We ran r2SCAN ΔSCF on a Ti atom (bonded to 3 O at 1.88 to 2.54 Å and 4 N at 1.97 to 2.38 Å; 2.4 Å from the defect's centre; in the electrode's outer plane) at an N vacancy (in the electrode's outer plane) in a stack of monoclinic ZrO₂(010) sandwiched between TiN(001) electrodes with an excess of 5.5 O atoms/nm² (remark: atoms' shifts narrowly missed their lab check; one small model of the interface; includes a wider rearrangement of the stack; atoms move off their sites) and found that its E_B(Ti 2p3/2) relative to E_F, calibrated to one measured peak is 456.13 eV and its Ti 2p binding energy shift with respect to the average peak position within the electrode without the defect is 1.09 eV.
We ran RPBE on CoMo₂B₂ in No. 71 and found that its a-axis length is 3.1827 angstrom, its lattice parameter b is 4.5847 angstrom and its unit cell dimension c is 7.1455 angstrom. As measured, it has a = 3.166, b = 4.568, c = 7.091 Å (powder XRD, on the paper's own axes).
We ran r2SCAN+rVV10 on wurtzite Al0.75Sc0.25N with Ga on 16.7% of the cation sites ((0001) film at 0% biaxial strain, one quasi-random Al28Sc12Ga8N48 cell, uniform polarization reversal through the layered hexagonal structure) (remark: this method missed its lab check; real films switch at far lower fields) and found that its forward intrinsic coercive field (maximum-slope estimate from the switching path) is 28.5 MV/cm and its homogeneous-switching coercive field from the path's steepest slope, backward is 28.2 MV/cm.
We ran LC-ωPBE-D3(BJ)/SMD//B3LYP-D4 on the Si–H bond-breaking reaction of the model silicon cluster Si(SiH₃)(OH)₂-H with OH⁻ in water (3 additional explicit water molecules, 1 M etchant, associative mechanism) (remark: this method missed its lab check) and found that its Gibbs free energy barrier at 25 °C (largest rise from the reactants or any preceding minimum) is 45.5 kJ mol⁻¹ and its log10(k_Eyring/s⁻¹) per bond at 25 °C with 1 mol/L etchant is 4.8.
We ran RPBE-D3//r2SCAN+rVV10 on SiMe3Cl adsorbed on amorphous SiO2 with 4.1 F per nm² (coverage 0.69 per nm², intact) (remark: not checked against measurements; one small patch, and a learned potential made the glass; the surface is metastable, as it has a lower form) and found that its adsorbate binding energy E_b (more negative = stronger binding) is -0.51 eV.
We ran DFT-PBEsol on Ge in No. 227 (fully relaxed (111)[11̄0] shear deformation) and found that its shear stress (true) at 1.4% applied shear strain is 0.58 GPa, its shear stress (true) at 3.5% applied shear strain is 1.42 GPa, its shear stress (true) at 7% applied shear strain is 2.76 GPa, its shear stress (true) at 10.5% applied shear strain is 3.88 GPa, its shear stress (true) at 14% applied shear strain is 4.66 GPa and its shear stress (true) at 17.5% applied shear strain is 5.17 GPa.
We ran TASK on r2SCAN geometries on Si3Ge (P-4m2) with As on 0.694% of the Si sites (2.5×10²⁰ cm⁻³) (ordered alloy, periodic array of neutral dopants, site beside 2 Si and 2 Ge, at the undoped r2SCAN lattice, site symmetry mm2, no spin-orbit coupling) (remark: the same calculation in HSE06 missed its lab check; another form is close in energy, and other methods may prefer it; the sampled k-points may miss some valleys) and found that its electron optical mass in the jellium-doped pure host at equal carrier density is 0.446 mₑ and its bare plasma frequency ω_p of the dopant-free host with equally many electrons in jellium is 0.881 eV.
We ran r2SCAN+rVV10//rev-vdW-DF2 on conversion of surface-bound cyclo[CCH(O)CH₂CH₂CHCHCH₂CH₂] to cyclo[CCH(O)CH₂CH₂CCHCH₂CH₂] by O adatoms, with OH* as co-product, on Ir(111) (remark: not checked against measurements) and found that its surface reaction energy ΔE, each adsorbate in its own cell is -0.27 eV.
When a surface Rh atom (bonded to 9 Rh, and to Cl and Si of the adsorbate; 0.1 Å above the adsorbate-free surface's top heavy atom; one of 2 alike) beside reacted Si2Cl6 (split into 2 × Cl2Si (on Rh) and 2 × Cl (on Rh)) on bare Rh(111) (coverage 1.01 per nm²) is calculated with r2SCAN on r2SCAN+rVV10 geometries (remark: other products may be lower), the ground-state Bader charge of Rh is 0.07 e and the Bader charge of Rh with the core hole (hole charge included) is -0.06 e.
When the etch step (*Si)2(*SiF)CF + F2(g) → (*Si)2CF2 + *SiF2 (F2 breaking the C-Si dimer bond; C in place of the reacting Si atom) on Si(100)-(2×1), with one F on each dimer atom (1.18 nm² cell) is calculated with rev-vdW-DF2//r2SCAN+rVV10 (remark: not checked against measurements), the energy of reaction (infinitely separated reactants to product) is -6.72 eV.
When Si on Ga's site next to interstitial H in wurtzite GaN in P63mc (charge 0, Cs symmetry, local vibrational mode: the 3rd highest of 11) is calculated with RPBE at r2SCAN's lattice, the harmonic wavenumber ν̃ is 1313 cm⁻¹.
When solid Sn(C10H21N2)(hmds) (C10H21N2 has SMILES CC(C)(C)N=CC[N-]C(C)(C)C) (molecular crystal, SG P1̄, 2 f.u./primitive cell, disordered structure treated as ordered) is calculated with PBE0-D4//rev-vdW-DF2 (remark: the same calculation in rev-vdW-DF2 missed its lab check on differences between like compounds), the vibrationless sublimation energy Δ_subE at 0 K is 113.5 kJ mol⁻¹, the enthalpy of sublimation at 298 K, estimated as the static sublimation energy minus 2RT is 108.5 kJ mol⁻¹ and the ΔE_disp (D4 part of the static sublimation energy) is 129.3 kJ mol⁻¹.